First-principles data

Calculations on AlO₃Sc (space group P3m1) (pressurized to 4.5 GPa) with DFT-PBEsol yield a V/N of 10 Å³ per atom. As measured, AlO3Sc (Pnma) at ambient pressure has a volume of 9.30 Å³/atom (293 K, diffraction).
With PET-OMat-S (machine-learned potential), we obtain for α-O₄TeV ([100] axis strained uniaxially by +3%) a V/N of 14 Å³ per atom. As measured, unstrained O4TeV (P21/c) has a volume of 12.78 Å³/atom (diffraction).
With DFT-PBEsol, we obtain for Ga7N4P3 (space group R3m) (+3% uniaxial strain along [0001]) a V/N of 15 Å³ per atom.
With DFT-PBE, we obtain for rock-salt stannous selenide (space group Fm3̄m) a V/N of 28 Å³ per atom. Experiment gives it a volume of 27.27 Å³/atom (diffraction).
With PET-MAD-S 1.6 (machine-learned potential), we obtain for 4H-germanium a V/N of 23 Å³ per atom. When Ge (Fd-3m) is measured, the volume is 22.64 Å³/atom (298 K, diffraction).
Calculations on ordered Ta₀.₅Nb₀.₅O₂ (space group Cmmm) (pressurized to 4 GPa) with DFT (LDA) yield a V/N of 11 Å³ per atom.
With DFT (r2SCAN), we obtain for C₃Si₂Ti (space group P3m1) a V/N of 11 Å³ per atom.
With PET-OMAD-S (machine-learned potential), we obtain for matlockite ClFPb a V/N of 20 Å³ per atom. As measured, ClFPb (P4/nmm) has a volume of 20.31 Å³/atom (diffraction).
With PET-OMat-S (machine-learned potential), we obtain for ordered In₀.₂Ga₀.₈As (space group R3m) a V/N of 25 Å³ per atom.
Calculations on CoFe₃Ni₄Pt₄ (space group Pmm2) ([100] axis strained uniaxially by +2%) with DFT-PBE yield a V/N of 13 Å³ per atom.
Calculations on AuBr₆GaRb₂ (space group Fm3̄m) with DFT-PBEsol yield a V/N of 30 Å³ per atom.
Calculations on ZnS (space group P63/mmc) with DFT-PBEsol yield a V/N of 16 Å³ per atom. As measured, ZnS (4-layer polytype, P63mc) has a volume of 19.81 Å³/atom (diffraction).
Calculations on CGeSi₂ (space group Cm) ([100] axis strained uniaxially by +3%) with DFT (r2SCAN) yield a V/N of 15 Å³ per atom.
Calculations on VTa2NbO8 (space group Cmmm) with DFT-PBEsol yield a V/N of 11 Å³ per atom.
With PET-OMat-S (machine-learned potential), we obtain for TaVC2 (space group P4/mmm) a V/N of 10 Å³ per atom.
Calculations on O₄TiV (space group P4̄2₁m) with SevenNet-l3i5 (machine-learned potential) yield a V/N of 10 Å³ per atom.
Calculations on Ni₃Sn₄ (space group C2/m) with PET-OMAD-S (machine-learned potential) yield a V/N of 17 Å³ per atom. When it is measured, the volume is 17.86 Å³/atom (diffraction).
Calculations on ordered CsI₀.₅Br₀.₅ (space group Fm3̄m) with WC yield a V/N of 42 Å³ per atom.
Calculations on vanadium(IV) oxide(R) (-1% (001) biaxial strain) with DFT-PBEsol yield a V/N of 10 Å³ per atom. Experimentally, unstrained VO2 (P42/mnm) has a volume of 9.77 Å³/atom (diffraction).
Calculations on ILaS₄Sc₂ (space group P4/mmm) with DFT-PBEsol yield a V/N of 30 Å³ per atom.
Calculations on ordered CuS₀.₆Se₀.₄ (space group R3m) with PET-OMat-S (machine-learned potential) yield a V/N of 19 Å³ per atom.
With CHGNet 0.3.0 (machine-learned potential), we obtain for rock-salt indium mononitride (space group Fm3̄m) a V/N of 13 Å³ per atom. Experimentally, InN (P63mc) has a volume of 15.39 Å³/atom (diffraction).
With PET-OMAD-S+D3(BJ) (machine-learned potential), we obtain for MgCd2Zn3Se6 (space group P31m) (+2.4% uniaxial strain along [1-100]) a V/N of 24 Å³ per atom.
With DFT-PBE, we obtain for ordered Hf₀.₇₅Zr₀.₂₅Se₂ (space group P4̄m2) (pressurized to 12 GPa) a V/N of 21 Å³ per atom.